Calculated properties

monoclinic RuBi2Sb2I2 (space group Cm) by optB86b-vdW → calculated electronic band gap 0.53 eV
cubic calcium polonide (space group Fm-3m) by HSE06 → calculated electronic band gap 2.07 eV
DyScSe3 (space group Pnma) by r2SCAN+rVV10 (remark: 4f levels left out) → calculated electronic band gap 1.61 eV
orthorhombic ZnPbP8 (space group Cmcm) by HSE06 → calculated electronic band gap 0.63 eV
orthorhombic GaAl3N4 (space group Pmn21) by HSE06 → calculated electronic band gap 4.96 eV [lab value: Al0.75Ga0.25N (alloy, wurtzite, P63mc): band gap = 5.25 eV (film, 300 K, deep-UV photoluminescence)]
orthorhombic AlGe3O8 (space group Immm) by r2SCAN → calculated electronic band gap 0.00 eV
Gd2O3 (space group Pnma) by HSE06 → calculated electronic band gap 3.66 eV [lab value: Gd2O3 (Ia-3): band gap = 5.4 eV (at an unstated temperature)]
tetragonal W4GeSi7 (space group P4/mmm) by r2SCAN → calculated electronic band gap 0.00 eV
tetragonal MgZrN2 (space group I41/amd) by G0W0 with spin-orbit coupling → calculated electronic band gap 1.64 eV
Sc2TcNi (space group P4/mmm) by r2SCAN → calculated electronic band gap 0.00 eV
ZrV2O7 (space group Pa-3) by HSE06 → calculated electronic band gap 4.05 eV [lab value: optical gap = 2.05 eV (ceramic, 298 K, UV-vis absorption)]
triclinic W3O5(PO4)2 (space group P-1) by r2SCAN+rVV10 → calculated electronic band gap 0.00 eV
tetragonal manganese(II) metavanadate (space group P42/mnm) by r2SCANh → calculated electronic band gap 1.12 eV [lab value: MnV2O6 (C2/m): band gap = 1.31 eV (powder, diffuse reflectance)]
orthorhombic Be2B2O5 (space group Cmc21) by DD-r2SCANH → calculated electronic band gap 10.93 eV
hexagonal NaGa(BO3)F (space group P-6) by HSE06 → calculated electronic band gap 6.11 eV
trigonal PtSn3Se4S4 (space group P-3m1) by HSE06 → calculated electronic band gap 1.15 eV
tetragonal La2YGa2Al3O12 (space group I41/acd) by HSE06 → calculated electronic band gap 5.48 eV
AgBe3AlO5 (space group R3m) by HSE06 → calculated electronic band gap 3.62 eV
Ca8Cr3RhV4O24 (space group P-1) by r2SCAN → calculated electronic band gap 0.59 eV
triclinic Ta3V5O15 (space group P-1) by r2SCAN+U → calculated electronic band gap 0.54 eV
orthorhombic Tl2In2(PO4)2(SO4) (space group P212121) by HSE06 → calculated electronic band gap 5.74 eV
rhombohedral TiNbV3Mo (space group R3m) by PBEsol → calculated electronic band gap 0.00 eV
alpha-Ba2ZrF8 by HSE06 → calculated electronic band gap 8.49 eV
hexagonal AlMoO3 (space group P63/mmc) by r2SCAN+U → calculated electronic band gap 3.77 eV